Computed values

crystal, symmetry, experimental value, theory, remark, highest optical phonon frequency at Γ [cm^-1]
LaBi₃Te₆, R3m, -, r²SCAN+rVV10, without LO-TO splitting, 161
Sm₃AuO₆, P1̄, -, HSE, without LO-TO splitting, 657
Ba2LuSbO6, Fm-3m, -, r²SCANh, without LO-TO splitting, 775
Al₂VO₅, Cmcm, -, r²SCAN+U, without LO-TO splitting, 914
perovskite LuGaO₃, Pnma, -, r²SCANh, without LO-TO splitting, 690
Mg₃₀CdZnO₃₂, P4/mmm, -, r²SCANh, without LO-TO splitting, 663
tetragonal zircon BiVO4, I41/amd, highest zone-centre phonon = 858 cm⁻¹ (Raman), HSE, without LO-TO splitting, 904
Ba3Hf2O7, I4/mmm, -, r²SCAN, without LO-TO splitting, 673
Li2ZnGeO4, Pc, -, r²SCANh, without LO-TO splitting, 768
MgFeVMo₃O₁₄, P1, -, r²SCAN+U, without LO-TO splitting, 1009
TaWO₅, P1̄, -, r²SCAN+U, without LO-TO splitting, 946
CaCdO2, Pmma, -, HSE, without LO-TO splitting, 467
Mg2Ge3O8, C2/m, -, r²SCAN, without LO-TO splitting, 767
dolomite-type SrSn(BO₃)₂, -, -, r²SCAN, without LO-TO splitting, 1241
In₄SnSe₄, Pa3̄, -, r²SCAN+rVV10, without LO-TO splitting, 220
Tl₂SnO₃, Pnma, -, r²SCANh, without LO-TO splitting, 595